Computed values

According to SevenNet-0+D3(BJ) (machine-learned potential), AuBiCl4 (space group Cmmm) (at 3 GPa) has a cell volume per atom of 26.8 A^3/atom.
According to PET-OMat-S (machine-learned potential), KYIn₂As₂ (space group Pmm2) (under 3 GPa pressure) has a cell volume per atom of 26.5 A^3/atom.
At the SevenNet-l3i5+D3(BJ) (machine-learned potential) level, sodium silicide (space group C2/c) (+0.8% isotropic strain within the (001) plane) shows a cell volume per atom of 21.8 A^3/atom. Measurements on unstrained NaSi (C2/c) find a volume of 24.23 Å³/atom (293 K, diffraction).
According to PBEsol, AgCd (space group Fd-3m) has a cell volume per atom of 18.2 A^3/atom. In experiments on AgCd (Pm-3m), the volume is 18.46 Å³/atom (diffraction).
According to PBEsol, HfZr₂S₆ (space group P3̄m1) has a cell volume per atom of 18.4 A^3/atom.
According to PET-OMAD-S (machine-learned potential), ordered Zr₀.₅Ti₀.₅Se₂ (space group P4̄m2) (under 0.5 GPa pressure) has a cell volume per atom of 21.9 A^3/atom. Measurements on Zr0.5Ti0.5Se2 (P2/m) at ambient pressure find a volume of 23.13 Å³/atom (diffraction).
According to PBEsol, Mg₃Cd₂ZnSe₆ (space group P1) (Cm-type order, 40% pairs of dissimilar atoms) has a cell volume per atom of 26.2 A^3/atom.
According to PBEsol, BaPCl (space group Cc) (-2% isotropic strain within the (001) plane) has a cell volume per atom of 28.8 A^3/atom.